{"formula": "Co2FeAl", "sg": "Fm-3m", "xc": "PBEsol", "mean spin polarisation of a current that phonons alone scatter [%]": 70, "largest spin polarisation along any direction of a current that phonons alone scatter [%]": 70, "size of the mean spin polarisation of a current that phonons alone scatter [%]": 70, "phonon-limited resistivity at 300 K along the best direction [μΩ cm]": 5.35}
{"formula": "irarsite (IrAsS)", "sg": "#198", "xc": "r2SCAN+rVV10", "formation energy [eV per atom]": -0.71}
{"formula": "Cs₂HgPdCl₆", "sg": "#139", "xc": "HSE06", "volume [Å³ per atom]": 31.9, "expt.": "volume 30.03 Å³/atom (diffraction)"}
{"formula": "Mg₆CdIn", "sg": "#187", "xc": "r2SCAN", "plasma energy in r2SCAN [eV]": 5.92, "resistivity at 300 K of a square wire 8 nm wide in r2SCAN [μΩ cm]": 22.8, "phonon-limited resistivity at 77 K by Ziman's formula in r2SCAN [μΩ cm]": 1.54, "rise of the phonon-limited resistivity with temperature at 300 K in r2SCAN [% per K]": 0.36, "Drude lifetime of the electrons at 300 K in r2SCAN [fs]": 15.3, "ratio of the highest to the lowest resistivity by direction": 1.20}
{"formula": "Zr3CdO", "sg": "Pm-3m", "xc": "r2SCAN", "formation energy [eV per atom]": -1.16}
{"formula": "Ag2TeBr6", "sg": "C2/m", "xc": "r2SCAN+rVV10", "density [g/cm³]": 5.17, "energy above competing phases [meV/atom]": 5, "cohesive energy [eV/atom]": 2.38}
{"formula": "Li₂SnAs₂", "sg": "#122", "xc": "r2SCAN", "formation energy [eV per atom]": -0.50}
{"formula": "LaBiO₂Te", "sg": "#12", "xc": "HSE06", "computed band gap [eV]": 1.77}
{"formula": "NpTc₃C", "sg": "#221", "xc": "r2SCAN, for the best-conducting or the mean polarisation", "remark": "above a zero of ε1 at 1.49 eV that is too damped to count", "energy of the lowest plasmon for the best-conducting or the mean polarisation [eV]": 12.84}
{"formula": "CsCaLu(CN2)F4", "sg": "Pnma", "xc": "HSE06, on the structure from r2SCAN, of the electrons alone, at long wavelengths", "birefringence in HSE06": 0.191, "refractive index in HSE06": 1.518}
{"formula": "LiScB₂C₂", "sg": "#187", "xc": "PBEsol", "phonon-limited resistivity at 300 K along the best direction [μΩ cm]": 8.49, "ratio of the highest to the lowest resistivity by direction": 2.05, "phonon-limited resistivity at 77 K by Ziman's formula [μΩ cm]": 0.20, "rise of the phonon-limited resistivity with temperature at 300 K [% per K]": 0.58, "Drude lifetime of the electrons at 300 K [fs]": 24.2, "plasma energy in PBEsol [eV]": 4.45}
{"formula": "LiYS₂", "sg": "#166", "xc": "r2SCAN", "hole mass in the heaviest direction [mₑ]": 2.29, "holes' distance to the next band at their edge [eV]": 0.22, "least vertical distance from the electrons' band to the next, near its edge [eV]": 2.93, "holes' least distance to the next band, among the states near their edge [eV]": 0.07, "distance from the electrons' edge to the other spin's [eV]": 0.00, "distance from the holes' edge to the other spin's [eV]": 0.00}
{"formula": "RbYI3", "sg": "P6322", "xc": "r2SCAN+rVV10, from the optical spectrum", "plasma energy of the free electrons [eV]": 1.86}
{"formula": "Bi₃GaSe₆", "sg": "#141", "xc": "r2SCAN+rVV10", "computed band gap [eV]": 0.51}
{"formula": "BaAc₂AgO₅", "sg": "#127", "xc": "r2SCAN", "volume [Å³ per atom]": 17.4}
{"formula": "PdGaGe", "sg": "#216", "xc": "r2SCAN", "computed band gap [eV]": 0.00}